We ran HSE06+D3(BJ) on HgGaF4 (P-1, triclinic) and found that its minimum optical phonon frequency ω_min at the Γ point (imaginary modes negative) is 30.97 cm-1. We ran HSE06 on Mg2Zn2S3Se (P3m1, trigonal) (+2% strain along [11-20], no Poisson relaxation) and found that its calculated energy gap is 2.84 eV. When TiTaMnRu (Cmm2, orthorhombic) is calculated with HSE06, the volume per atom is 14.3 Å^3/atom. When MgPdZn2 (I4/mmm, tetragonal) is calculated with HSE06, the calculated energy gap is 0.00 eV. We ran PET-OMAD-S (machine-learned potential) on InAl3Sb4 (P-4m2) and found that its bulk modulus K is 49 GPa. We ran PBEsol on Fe3GaSi2 (P6/mmm) and found that its volume per atom is 13.1 Å^3/atom. When AlB2-type ZrB2 (P6/mmm) is calculated with rSCAN, the volume per atom is 10.2 Å^3/atom. In experiments on ZrB2 (P6/mmm), the volume is 10.18 Å³/atom (diffraction). We ran r2SCAN on Zr6IrPd (I4/mmm) and found that its electronic density of states near the Fermi level (within about 0.2 eV) is 0.862 states/eV per atom. We ran HSE06 on NaAlS2 (C2/c, monoclinic) (at the lattice parameters of InAlS2) and found that its calculated direct band gap is 3.983 eV. We ran SOGGA11 on IrAgCu3 (Cm, monoclinic) and found that its volume per atom is 14.1 Å^3/atom. We ran LDA on L12 CrPt3 (biaxially strained by +1.5% in the (001) plane) and found that its minimum optical phonon frequency ω_min at the Γ point (imaginary modes negative) is 114.4 cm-1. We ran PBEsol on Pd2Si (P4/nmm) and found that its enthalpy of formation is -0.69 eV atom⁻¹. Experiment gives Pd2Si (P-62m) a formation enthalpy of -240.2 kJ/mol. When Be2CuAlTe4 (I-42m, tetragonal) is calculated with HSE06, the CBM effective mass is 0.39 m_0. When PbTe (P63/mmc) (+1.6% uniaxial strain along [11-20]) is calculated with PBEsol0, the calculated energy gap is 0.85 eV. In experiments on unstrained PbTe (phase not stated), the band gap is 0.31 eV (298 K, direct, at L point). When Cd4S3Te (Pmn21) is calculated with r2SCAN, the orientationally averaged effective hole mass (harmonic average) is 0.377 m_0 and the maximum zone-centre vibrational frequency of the computational cell is 282.3 cm-1. When MgZn3O4 (Cmmm, orthorhombic) (-3.6% strain along [100], no Poisson relaxation) is calculated with PET-MAD-S 1.6 (machine-learned potential), the strain energy per atom is 12.95 meV per atom and the uniaxial normal stress (compression negative) is -12.39 GPa. We ran r2SCAN on Cd2HgZnSe4 (P3m1, trigonal) and found that its D_calc is 6.105 g cm⁻³, its mean distance to the closest neighbouring atom is 2.582 Å, its a-axis length is 4.251 Å, its lattice constant c is 14.02 Å and its average distance from the Se site to its 4 nearest neighbors is 2.614 Å. We ran MS-B86bl on CaPtPb2O6 (Cmmm, orthorhombic) (uniaxially strained by +3% along [100]) and found that its volume per atom is 14.9 Å^3/atom. When MgIrRhAl (F-43m, cubic) is calculated with rev-vdW-DF2, the enthalpy of formation is -0.77 eV atom⁻¹. We ran r2SCAN on Cd5S4Se (Imm2, orthorhombic) and found that its volume per atom is 26.0 Å^3/atom. We ran HSE06 on LaCo2Al (R-3m, rhombohedral) and found that its total magnetic moment per atom is 0.91 μ_B/atom. We ran LAK on HfZr4Cu (P4/mmm, tetragonal) (remark: doubtful: it includes the strain energy of another functional's geometry) and found that its enthalpy of formation is 0.02 eV atom⁻¹. When HfTaF6 (Fm-3m, cubic) is calculated with HSE06 (remark: doubtful: a missing or small moment may come from starting with too little spin, or none; without LO-TO splitting), the highest phonon wavenumber at q = 0 (without LO–TO splitting) is 858 cm-1. When LaAg2Ga2 (I4/mmm) is calculated with SOGGA11, the volume per atom is 22.0 Å^3/atom. When ScGaAl (P4/nmm, tetragonal) is calculated with PBEsol, the minimum optical phonon frequency ω_min at the Γ point (imaginary modes negative) is 92.05 cm-1, the phonon-limited basal-plane resistivity at room temperature is 20.73 μΩ-cm, the phonon-limited resistivity along the c axis at room temperature is 37.32 μΩ-cm, the e-ph coupling constant is 0.332 and the electronic mean free path ℓ at room temperature is 5.586 nm. When K2BaTa2O7 (I4/mmm, tetragonal) (under 8 GPa) is calculated with PBEsol, the calculated energy gap is 2.12 eV. We ran HSE06 on Pb4GeSn3 (Cm, monoclinic) and found that its calculated energy gap is 0.00 eV. We ran PET-OMAD-S (machine-learned potential) on Hf2GeC (P4/mmm, tetragonal) (remark: doubtful: the cell and its end members may not have kept one structure) and found that its energy of mixing ΔE_mix (reference states: HfC and HfGe, both in space group Fm-3m) is 464.9 meV per atom. When ZnCd3Te4 (Pmm2, orthorhombic) is calculated with PET-MAD-S 1.6 (machine-learned potential), the minimum optical phonon frequency ω_min at the Γ point (imaginary modes negative) is 31.32 cm-1, the average lattice thermal conductivity at room temperature is 4.682 W m-1 K-1 and the lattice thermal conductivity (κ_xx + κ_yy + κ_zz)/3 at room temperature with one isotope per element is 4.756 W m-1 K-1. When CdPbSn2Te4 (P2/m, monoclinic) is calculated with r2SCAN, the calculated energy gap is 0.00 eV. We ran PET-OMat-S (machine-learned potential) on Ta4WRe (P4/mmm, tetragonal) and found that its enthalpy of formation is -0.21 eV atom⁻¹. When SrCaO2 (I41/amd, tetragonal) (+3% strain along [110], no Poisson relaxation) is calculated with r2SCAN, the calculated direct band gap is 3.910 eV.